DFT results

cubic CrAsTe (space group P2_13) was studied in HSE06, where its maximum local spin moment equals 3.154 Bohr magnetons.
Sr2RuRhO6 (space group R-3) was studied in r2SCAN+D3(BJ)-ATM, where its maximum local spin moment equals 1.610 Bohr magnetons.
Within PBEsol+SOC, orthorhombic HfVSn2O8 (space group Immm) is found to have a maximum local spin moment of 0.949 Bohr magnetons and a maximum absolute site-resolved orbital moment m_orb of 0.037 Bohr magnetons.
The (010) facet of orthorhombic MoInO4 (space group Cmmm) (thickness t = 13.6 Å) was studied in r2SCAN+rVV10, where its maximum local spin moment equals 0.680 Bohr magnetons.
Within HLE16, rhombohedral La2ZnCrO6 (space group R-3) is found to have a maximum local spin moment of 2.553 Bohr magnetons.
Within r2SCAN, tusionite (MnB2SnO6) is found to have a maximum local spin moment of 4.462 Bohr magnetons.
monoclinic NiC2N2S2 (space group C2/m) was studied in r2SCAN+rVV10, where its maximum local spin moment equals 1.490 Bohr magnetons. Experimentally, NiC2N2S2 (C2/m) has an ordered moment of 1.75 μB (for Ni, 1.5 K, neutron powder diffraction).
Rb2TiF5 (space group Immm) was studied in r2SCAN+D3(BJ)-ATM, where its maximum local spin moment equals 0.779 Bohr magnetons.
Mo at the Ti position (Mo_{Ti}) in hexagonal ZnTiO3 (site fraction 1/8) was studied in r2SCAN (remark: doubtful: the run may have ended in a false, metastable or unconverged electronic or spin state), where its maximum local spin moment equals 1.141 Bohr magnetons.
Within HSE06, rhombohedral NiGaSnSiO6 (space group R3) (remark: doubtful: the run may have ended in a false, metastable or unconverged electronic or spin state) is found to have a maximum local spin moment of 1.715 Bohr magnetons.
Within WC, the (110) facet of triclinic CuV2O6 (space group P-1) (thickness t = 6.4 Å) is found to have a maximum local spin moment of 0.551 Bohr magnetons.
Within optB86b-vdW, neutral antisite Al on the Nb sublattice (Al_{Nb}) in cubic MgNbRuAl (space group F-43m) (cell size N_atoms = 32) is found to have a maximum local spin moment of 0.001 Bohr magnetons.
A 2D slab of rhombohedral Na2UI6 (space group R-3) (1-layer-thick film) was studied in TASK, where its maximum local spin moment equals 2.274 Bohr magnetons.
W substituting for Ge in thortveitite-type Sc2Ge2O7 (space group C2/m) (1 in 6) was studied in PBEsol (remark: doubtful: two programs disagree under PBEsol), where its maximum local spin moment equals 0.803 Bohr magnetons.
Within r2SCAN, a (100) film of LaVO3 (about 8 Å thick) (remark: not the ground state) is found to have a maximum local spin moment of 1.608 Bohr magnetons.
Within HSE06, tetragonal Cr4NiGaS8 (space group I-4m2) (remark: doubtful) is found to have a maximum local spin moment of 3.005 Bohr magnetons.
Mn at the Ti position (Mn_{Ti}) in ilmenite NiTiO3 (space group R-3) (25% Mn substitution) was studied in HSE06 (remark: not the ground state; doubtful), where its maximum local spin moment equals 2.805 Bohr magnetons.
Within PBEsol+U, KMnF4 (space group P21/c) is found to have a maximum local spin moment of 3.841 Bohr magnetons. As measured, it has an ordered moment of 3.06 μB (for Mn, low temperature, neutron diffraction).
Within MS0, Y2MnSnO6 (space group R3) is found to have a maximum local spin moment of 4.525 Bohr magnetons.
Within r2SCAN+rVV10, the (11-20) facet of trigonal SrMnTeO6 (space group P312) (thickness t = 10.2 Å) is found to have a maximum local spin moment of 2.602 Bohr magnetons.
Within PBEsol, the (001) facet of cubic YTiF6 (space group Fm-3m) (thickness t = 8.2 Å) is found to have a maximum local spin moment of 0.688 Bohr magnetons.
Within r2SCAN+rVV10, orthorhombic AgNi2GaF8 (space group Cmmm) is found to have a maximum local spin moment of 1.758 Bohr magnetons.
Within HSE06, the (10-10) facet of trigonal NbMoCo4 (space group P-3m1) (thickness t = 4.0 Å) (remark: doubtful) is found to have a maximum local spin moment of 2.021 Bohr magnetons.
Within PBEsol, triclinic Ba2LaRuO6 (space group P-1) (remark: not the ground state; doubtful: differences from other cells or methods may come from unequal k-meshes, smearings or other settings) is found to have a maximum local spin moment of 1.666 Bohr magnetons. As measured, it has an ordered moment of 1.96 μB (powder, for Ru, neutron diffraction).